According to DD-r²SCANH with spin-orbit coupling, CuCoO2 delafossite has a calculated E_gap of 2.0 eV.
According to HSE06 hybrid DFT, scandium(III) sulfide (Sc2S3) (space group Fddd, #70) has a calculated E_gap of 2.0 eV. As measured, it has an optical gap of 2.53 eV (at an unstated temperature, by diffuse reflectance, on a powder).
According to HSE06 hybrid DFT, Cs2TiW3O12 (space group Cm, #8) has a calculated E_gap of 4.3 eV. Experimentally, CsTi0.5W1.5O6 (alloy, Fd-3m) has a band gap of 3.5 eV (diffuse reflectance).
At the HSE06 hybrid DFT level, LaTeF (space group P6_3/mmc, #194) shows a calculated E_gap of 1.6 eV.
At the HSE06 hybrid DFT level, CsCuS4 (space group C2/c) shows a calculated E_gap of 2.3 eV.
According to HSE06 hybrid DFT, chromium(III) selenide (Cr2Se3) (space group R-3c, #167) has a calculated E_gap of 0.5 eV.
According to HSE06 hybrid DFT, gallium(I) tetrachloroaluminate (GaAlCl4) (space group Pnna, #52) has a calculated E_gap of 5.3 eV.
According to HSE06 hybrid DFT, ThSeS (space group Pnma) has a calculated E_gap of 1.2 eV.
At the optB86b-vdW level, Ba2CuO2Br (space group R-3m, #166) shows a calculated E_gap of 2.3 eV.
At the DD-r²SCANH with spin-orbit coupling level, Li10PbSi2O10 (space group C2/m) shows a calculated E_gap of 5.3 eV.
At the HSE06 hybrid DFT level, Sn2TeCl2 (space group P-3m1, #164) shows a calculated E_gap of 1.8 eV.
At the r2SCAN meta-GGA level, CuTh5PO9 (space group P-3m1, #164) shows a calculated E_gap of 1.1 eV.
According to evGW0, NaTiON (space group Pmmn) has a calculated E_gap of 1.9 eV.
At the HSE06 hybrid DFT level, CdGaAsS (space group R3m, #160) shows a calculated E_gap of 1.4 eV.
At the r2SCAN meta-GGA level, La2NSeF (space group P3m1, #156) shows a calculated E_gap of 2.6 eV.
According to G0W0 with spin-orbit coupling, Ca2PBr (space group R-3m, #166) has a calculated E_gap of 3.1 eV.